We ran DFT-PBEsol on monoclinic InGa4P3As2 (No. 8) and found that its calculated smallest direct gap is 0.780 eV.

When 3R-MoS2 (No. 160) is calculated with DFT (LDA), the calculated smallest direct gap is 1.809 eV.

When the trigonal ordered Cd0.25Zn0.75O(11-20) surface (No. 156) (6.6 Å thin film) is calculated with HSEsol, the calculated smallest direct gap is 2.568 eV. In experiments on Cd0.25Zn0.75O (alloy, P63mc), the band gap is 2.46 eV (film, near-band-edge luminescence).

We ran DFT-HSE06 on cubic indium nitride InN (No. 216) and found that its calculated smallest direct gap is 0.387 eV. In the lab, InN (F-43m) shows a band gap of 0.61 eV (zincblende, direct).

When the trigonal MgGeN2(11-20) surface (No. 156) (6.4 Å thin film) is calculated with DFT-HSE06, the calculated smallest direct gap is 2.243 eV. As measured, MgGeN2 (Pna21) has a band gap of 4.28 eV (film, optical transmittance).

We ran DFT-HSE06 on the (11-20) surface of B2NP (R3m) (5.8 Å film) and found that its calculated smallest direct gap is 2.077 eV.

When the zinc-blende GaAs(110) surface (No. 216) (16.1 Å thin film) is calculated with DFT-r2SCAN, the calculated smallest direct gap is 1.327 eV. As measured, bulk GaAs (sphalerite, F-43m) has a band gap of 1.43 eV (at Γ).

We ran PBE+D3(BJ) on a two-dimensional (2D) nanosheet of hexagonal BiTeCl (No. 186) (number of layers: 3) and found that its calculated smallest direct gap is 0.333 eV. As measured, BiTeCl (P63mc) has a band gap of 0.77 eV (an absorption edge that doping may raise slightly, at 5 K, by infrared transmission, on thin flakes).

When orthorhombic indium gallium arsenide InGa2As3 (No. 44) is calculated with HSE06@PBE, the calculated smallest direct gap is 1.013 eV.

When trigonal tin oxide SnO2 (No. 154) is calculated with DFT-HSE06, the calculated smallest direct gap is 3.352 eV. Measurements on SnO2 (rutile, P42/mnm) find a band gap of 3.7 eV.

When the monoclinic ordered Sn0.5Ge0.5O2(001) surface (No. 14) (5.1 Å thin film) is calculated with DFT-PBEsol, the calculated smallest direct gap is 1.102 eV.

When the (010) surface of YIn2N3 (Immm) (7.2 Å film) is calculated with PW91, the calculated smallest direct gap is 0.429 eV.